Crystal	Space group	System	Functional	Remark	Result	expt.
Hg3SnSe2Br6	C2/m	-	PBEsol	-	orientationally averaged effective hole mass (harmonic average) 0.779 m_0	-
ScGaO3	P6_3/mmc	-	WC	-	electron effective mass 0.27 m_0	-
SiGeO4	I-4	[100]–[001] shear strain: +3.6%	rigid-ion Morse (force field)	doubtful	strain energy 4.801 meV per atom; tangential stress 2.263 GPa	-
Ti3Pd2NiGa2Al	Amm2	-	SevenNet-0 (machine-learned potential)	doubtful: it relaxed to a cell whose proportions differ from the given one's by over 8%	volume per atom 15.0 Å³ per atom	-
Mn2Fe5Pd	Imm2	-	optPBE-vdW	not the ground state	DOS near EF (about ±0.2 eV) 1.159 states/eV per atom; spin polarisation in the vicinity of the Fermi level -6.54 %; maximum spin magnetic moment on a single atom 2.180 Bohr magnetons	-
AsS	P-3m1	-	optB88-vdW	doubtful: it includes the strain energy of another functional's geometry	E_form -0.17 eV per atom	AsS (realgar (β)): formation enthalpy = -30.9 kJ/mol, or -0.16 eV/atom (298 K)
CTe2	P4_2/mnm	-	vdW-DF-cx	-	volume per atom 33.5 Å³ per atom	-
Ta2NbGa2	P4/mbm	-	optB88-vdW	-	calculated bandgap 0.00 eV	-
L12 FePd3	-	under uniaxial strain of -2.4% in the [110] direction, other dimensions fixed	PBEsol	-	magnetic moment per atom 1.08 Bohr magnetons per atom	unstrained FePd3 (Pm-3m): saturation moment per atom = 1.09 μB (experimental moment per formula unit)
Y2S3	Fddd	biaxially strained by +2% in the (001) plane	r2SCAN	-	electron effective mass 0.51 m_0	-
Ba2SH2	I4/mmm	-	LDA	-	electron effective mass 0.48 m_0	-
CdTiO3	Pnma	+0.8% uniaxial deformation along [001]	r2SCAN	-	lattice parameter a 5.421 Å; lattice parameter b 7.628 Å; unit-cell edge length c 5.365 Å; theoretical density 6.235 g/cc; mean NN distance 2.030 Å; minimum first-shell coordination distance d_min of Ti 1.969 Å	CdTiO3 (Pnma): a = 5.422, b = 7.62, c = 5.307 Å (295 K, neutron powder diffraction, on the paper's own axes); unstrained CdTiO3 (orthorhombic, Pnma): density = 6.5 g/cm³ (298 K)